CuAl2O4 (Fd-3m): calculated and measured properties

Density
- calculated, DFT (PBEsol): 4.564 g/cm³
- calculated, DFT (r2SCAN): 4.57 g/cm³
- calculated, DFT (PBE): 4.425 g/cm³
- experiment: 4.55 g/cm³ (spinel, X-ray density)

Lattice constant a
- calculated, DFT (PBEsol): 8.084 Å
- calculated, hybrid DFT (HSE06): 8.081 Å
- calculated, rev-vdW-DF2: 8.125 Å
- calculated, vdW-DF3-opt2: 8.113 Å
- calculated, rVV10: 8.189 Å
- calculated, DFT (r2SCAN): 8.072 Å
- calculated, LAK: 8.128 Å
- calculated, vdW-DF-cx: 8.103 Å
- calculated, BLYP: 8.227 Å
- calculated, PBE0: 8.08 Å
- calculated, DFT (PBE): 8.166 Å
- calculated, DFT (LDA): 7.992 Å
- calculated, optB86b-vdW: 8.12 Å
- calculated, SCAN: 8.062 Å
- experiment: 8.076 Å (powder XRD)
- experiment: 8.09 Å (H1_1 (spinel type), diffraction)
- experiment: 8.086 Å (cubic spinel, 298 K)

Volume
- calculated, PBE0: 9.42 Å³/atom
- calculated, r²SCAN+D3(BJ): 9.304 Å³/atom
- calculated, hybrid DFT (HSE06): 9.42 Å³/atom
- calculated, HSEsol: 9.23 Å³/atom
- calculated, DFT (PBEsol): 9.433 Å³/atom
- calculated, B3LYP: 9.62 Å³/atom
- calculated, DFT (r2SCAN): 9.42 Å³/atom
- calculated, DFT (PBE): 9.72 Å³/atom
- calculated, PET-OMATPES (a learned potential that was trained on r²SCAN), at its own relaxed structure and not DFT's: 9.35 Å³/atom
- calculated, vdW-DF-cx: 9.5 Å³/atom
- calculated, LAK: 9.59 Å³/atom
- calculated, DFT (LDA): 9.12 Å³/atom
- calculated, revPBE+D3: 9.5 Å³/atom
- calculated, revTPSS: 9.47 Å³/atom
- experiment: 9.40 Å³/atom (diffraction)
- experiment: 9.33 Å³/atom (diffraction)

Formation energy
- calculated, DFT (PBEsol): -2.322 eV/atom
- calculated, SevenNet-0 (machine-learned potential): -2.319 eV/atom
- calculated, revTPSS: -2.278 eV/atom
- calculated, DFT (LDA): -2.591 eV/atom
- calculated, PBE0: -2.436 eV/atom
- calculated, HSE06+D3: -2.452 eV/atom
- calculated, hybrid DFT (HSE06): -2.42 eV/atom
- calculated, MS2: -2.389 eV/atom
- calculated, DFT (PBE): -2.231 eV/atom
- calculated, BEEF-vdW, with its ensemble's spread: -2.256 eV/atom
- calculated, RPA, on the r²SCAN structure: -2.59 eV/atom
- calculated, DFT (r2SCAN): -2.51 eV/atom
- calculated, revPBE: -2.074 eV/atom
- calculated, r²SCAN+D4: -2.559 eV/atom
- experiment: -1824 kJ/mol, or -2.701 eV/atom (formation enthalpy, powder, DSC of the reaction with CO)
- experiment: -1823 kJ/mol, or -2.6984 eV/atom (formation enthalpy, 298 K)